DFT results

| Formula | Space group | Functional | Result | experiment |
|---|---|---|---|---|
| rock-salt NaBr | Fm-3m | PBE0 | theoretical lowest direct bandgap 6.04 eV | band gap = 7.1 eV |
| chalcopyrite ZnSiP2 | I-42d | PET-MAD, Reuss's bound at 300 K, on a structure that the potential relaxed and DFT didn't | B0 80 GPa | bulk modulus = 97.5 GPa (powder) |
| spinel MnV2O4 | - | AM05 | B0 169 GPa | - |
| Yb2CdS4 thiospinel | - | BLYP | Yb spin moment 0.47 μB | - |
| ScAu2 | I4/mmm, #139 | GGA-PBE | V/N 18.7 Å3/atom | - |
| rutile MnF2 | P42/mnm | HSEsol | Debye temperature TD 398 K | Debye temperature = 392.4 K (rutile, 293 K, from elastic constants, Hill average of single-crystal constants, pulse ultrasonic) |
| chalcopyrite AgInSe2 | I-42d, #122 | BEEF-vdW | V/N 29.9 Å3/atom | volume = 27.27 Å³/atom (diffraction) |
| Na3VB6O13 | P2_12_12_1, #19 | GGA-PBEsol | lattice constant a 7.685 angstrom; lattice parameter b 10.226 angstrom; lattice constant c 12.585 angstrom | a = 7.736, b = 10.188, c = 12.57 Å (273 K, diffraction, on the paper's own axes) |